DFT results

MACE-MPA-0 (machine-learned potential) run on PtSi5C5Sn (space group P3m1) (remark: without LO-TO splitting) finished: highest Γ-point phonon frequency = 785 cm-1
rev-vdW-DF2 run on rock-salt NbC (space group Fm-3m) finished: DOS within ~0.2 eV of EF = 0.370 states/eV per atom, average Fermi velocity = 8.017 10⁵ m/s
PBE+U run on La4TlCoO8 (space group Cmmm) finished: calculated Eg sampled on the k-grid (possibly larger than the full-zone gap, set to 0 when less than 0.1 eV) = 0.00 eV
r2SCAN run on CdI2-type platinum diselenide finished: DOS within ~0.2 eV of EF = 0.198 states/eV per atom
PET-OMat-S (machine-learned potential) run on Sn3Si4Ge7 (space group Cm) finished: volume per atom = 25.0 Å³ per atom
vdW-DF2 run on TaAg (space group Cmmm) finished: volume per atom = 19.2 Å³ per atom
PBE+D3(BJ) run on InTe (space group C2/m) finished: volume per atom = 30.2 Å³ per atom [observed: InTe (Fm-3m): volume 29.22 Å³/atom (diffraction)]
SevenNet-l3i5 (machine-learned potential) run on LiPd (space group P-6m2) finished: volume per atom = 14.2 Å³ per atom [observed: volume 13.85 Å³/atom (diffraction)]
PBEsol run on Mo2SSe3, 2D sheet, uniaxial strain of +0.8% parallel to the shortest primitive vector finished: lateral strain ε_lat (in-plane) = -0.177 %
r2SCAN run on BaHfGe2Cl (space group Cc), +1.2% uniaxial strain along [100] finished: DOS within ~0.2 eV of EF = 0.331 states/eV per atom, strain energy = 0.529 meV atom⁻¹, applied uniaxial stress (σ > 0 for tension) = 0.670 GPa
MACE-MPA-0 (machine-learned potential) run on PdPt3S3Te (space group Pm) (remark: without LO-TO splitting) finished: highest Γ-point phonon frequency = 353 cm-1
PBE run on TaNbCSi (space group R3m) finished: volume per atom = 14.2 Å³ per atom